ScAcS₃ (space group Pnma, orthorhombic) by r²SCAN+rVV10 => formation energy -2.45 eV per atom
Cr(SO4)F (space group C2/c) by r²SCAN+U => D_calc 3.46 g/cm³
Ba2EuMg3Cu3 (space group Amm2) by PBE => total magnetic moment per atom 0.81 μB/atom
TiW₂Ni₂Ir₅ (space group Amm2, orthorhombic) by r²SCAN => formation energy -0.38 eV per atom
GdMgAu2 (space group P4/mmm) by PBE => shear modulus of elasticity 8 GPa, Young's modulus 22 GPa
SbO₂F (space group Pnnm, orthorhombic) by r²SCAN+rVV10 => shear modulus of elasticity 38.5 GPa, Young's modulus 95.5 GPa
Y₄Ge₂BrCl₃ (space group P3m1, trigonal) by HSEsol => computed band gap 0.39 eV
Mn(SeO₃)₂ (space group P2₁/c, monoclinic) by r²SCAN => total magnetic moment per atom 0.00 μB/atom
B2 IrAl (space group Pm-3m, cubic) by PBE => B0 231 GPa
Li₄GeV₂SiO₁₀ (space group P-4m2, tetragonal) by r²SCAN+U => D_calc 3.50 g/cm³, E_compound − E_competing phases 2 meV atom⁻¹
CaIr (space group Pm-3m, cubic) by r²SCAN => B0 95 GPa
tetragonal spinel CoMn₂O₄ by r²SCAN+rVV10 => D_calc 5.24 g/cm³, E_compound − E_competing phases -2 meV atom⁻¹, cohesive energy (E_coh) 5.22 eV per atom, electronic DOS g(EF) 0.09 per eV per atom
CaFeF6 (space group Cc) by r²SCAN+U => D_calc 3.16 g/cm³
CrSF (space group Imma, orthorhombic) by PBE => formation energy -1.34 eV per atom
CrMnSi2P4 (space group Pc) by r²SCAN => site magnetic moment (max.) 4.04 Bohr magnetons, saturation magnetization 0.07 T, abs(P(EF)) 94 %, energy advantage of parallel spin alignment over the best alternative arrangement -64 meV per magnetic atom
Ni₃TeO₆ (space group R3, rhombohedral) by r²SCAN+rVV10 => computed band gap 1.59 eV [experimental value: band gap 2.6 eV (single crystal, optical transmittance)]
In₂Ga₃P₃S₃ (space group Pmm2, orthorhombic) by the RPA on the volume (on PBEsol's orbitals) => RPA equilibrium volume 22.80 Å3/atom
MnFePt₂ (space group I4/mmm, tetragonal) by r²SCAN+rVV10 => computed band gap 0.00 eV
K₂OsCOBr₅ (space group Pnma, orthorhombic) by r²SCAN+rVV10 => formation energy -1.11 eV per atom
P₂S₁₉ (space group R3, rhombohedral) by r²SCAN+D4 => total magnetic moment per atom 0.00 μB/atom
LiAgPdI6 (space group P312), start: r²SCAN by G0W0@r²SCAN => G0W0-corrected r2SCAN minimum direct band gap 0.95 eV
YBi₃Fe₄O₁₂ (space group Pm, monoclinic) by r²SCAN+U => atomic volume 13.8 Å3/atom
ScCrV2O6 (space group C2/c) by PBE => computed band gap 0.12 eV
Pb₂P₂Se₆ (space group P2₁/c, monoclinic) by HSE06+D3 => atomic volume 24.7 Å3/atom